{"formula": "hexagonal yttrium disilicide", "xc": "HSE06", "remark": "without LO-TO splitting", "top zone-centre optical mode [cm-1]": 401}
{"formula": "IrPS", "sg": "P213", "xc": "SevenNet-0 (machine-learned potential)", "remark": "without LO-TO splitting", "top zone-centre optical mode [cm-1]": 359}
{"formula": "InAl2N3", "sg": "P-3m1", "case": "+2% uniaxial strain along [1-100]", "xc": "PBEsol", "remark": "without LO-TO splitting", "top zone-centre optical mode [cm-1]": 693}
{"formula": "YCu3As2", "sg": "P-3m1, No. 164", "xc": "PET-OMAD-S (machine-learned potential)", "remark": "without LO-TO splitting", "top zone-centre optical mode [cm-1]": 208}
{"formula": "ordered Sn0.5Ge2.5C", "sg": "Cmm2, No. 35", "case": "at p = 4 GPa", "xc": "PET-OMat-S (machine-learned potential)", "remark": "without LO-TO splitting", "top zone-centre optical mode [cm-1]": 537}
{"formula": "Sr2TiNbO6", "sg": "I4/m, No. 87", "xc": "PET-OMAD-S (machine-learned potential)", "remark": "without LO-TO splitting", "top zone-centre optical mode [cm-1]": 795}
{"formula": "ScAl5N6", "sg": "P-4m2, No. 115", "case": "+1.6% biaxial strain parallel to (110)", "xc": "r²SCAN", "remark": "without LO-TO splitting", "top zone-centre optical mode [cm-1]": 850}
{"formula": "Cr2Ta2C3", "sg": "C2/m, No. 12", "xc": "r²SCAN", "remark": "without LO-TO splitting", "top zone-centre optical mode [cm-1]": 764}
{"formula": "NiVF6", "sg": "R-3", "case": "on the lattice of NiWF6", "xc": "PBEsol", "remark": "without LO-TO splitting", "top zone-centre optical mode [cm-1]": 539}
{"formula": "SiGe", "sg": "P3m1", "measured": "Si0.5Ge0.5 (diamond-type random alloy, Fd-3m): highest zone-centre phonon 490 cm⁻¹ (film, 300 K, Raman scattering)", "xc": "GFN1-xTB (tight binding)", "remark": "without LO-TO splitting", "top zone-centre optical mode [cm-1]": 333}
{"formula": "Zn6MgS6Se", "sg": "R3m, No. 160", "xc": "r²SCAN", "remark": "without LO-TO splitting", "top zone-centre optical mode [cm-1]": 384}
{"formula": "YLuAgO2", "sg": "I4mm, No. 107", "xc": "PBEsol", "remark": "without LO-TO splitting", "top zone-centre optical mode [cm-1]": 539}
{"formula": "Sr3SSe2", "sg": "P-3m1, No. 164", "xc": "PET-MAD-S 1.6 (machine-learned potential)", "remark": "without LO-TO splitting", "top zone-centre optical mode [cm-1]": 244}
{"formula": "ordered Mg0.25Zn0.75Se", "sg": "P-43m, No. 215", "xc": "r2SCAN+D4", "remark": "without LO-TO splitting", "top zone-centre optical mode [cm-1]": 306}
{"formula": "GeBiTe3", "sg": "R-3, No. 148", "case": "with the lattice vectors of GeSbTe3", "xc": "rVV10", "remark": "without LO-TO splitting", "top zone-centre optical mode [cm-1]": 266}
{"formula": "Ti4CuAl3", "sg": "P3m1, No. 156", "xc": "EAM (force field)", "remark": "without LO-TO splitting", "top zone-centre optical mode [cm-1]": 283}
{"formula": "LiAg2La3O6", "sg": "C2/m, No. 12", "xc": "r²SCAN", "remark": "without LO-TO splitting", "top zone-centre optical mode [cm-1]": 610}
{"formula": "La2PtGa", "sg": "Amm2, No. 38", "xc": "SevenNet-l3i5 (machine-learned potential)", "remark": "without LO-TO splitting", "top zone-centre optical mode [cm-1]": 138}
{"formula": "In3GaAs3Sb", "sg": "Pm, No. 6", "case": "under uniaxial strain of -0.75% in the [001] direction", "xc": "r²SCAN", "remark": "without LO-TO splitting", "top zone-centre optical mode [cm-1]": 224}
{"formula": "Pb3CdSnS5", "sg": "R3m, No. 160", "case": "under uniaxial strain of +1% in the [0001] direction", "xc": "PBEsol", "remark": "without LO-TO splitting", "top zone-centre optical mode [cm-1]": 241}
{"formula": "ZrSnO4", "sg": "I-4m2, No. 119", "xc": "rigid-ion Morse (force field)", "remark": "without LO-TO splitting", "top zone-centre optical mode [cm-1]": 891}
{"formula": "Li2GeSiS4", "sg": "Fmm2", "xc": "PBEsol", "remark": "without LO-TO splitting", "top zone-centre optical mode [cm-1]": 518}
{"formula": "ordered Mg0.2Cd0.8O", "sg": "I-4, No. 82", "case": "under uniaxial strain of -1.5% in the [001] direction", "xc": "MACE-MPA-0 (machine-learned potential)", "remark": "without LO-TO splitting", "top zone-centre optical mode [cm-1]": 477}
{"formula": "AlB4N5", "sg": "Imm2, No. 44", "case": "+2% biaxial strain parallel to (001)", "xc": "PBEsol", "remark": "without LO-TO splitting", "top zone-centre optical mode [cm-1]": 1120}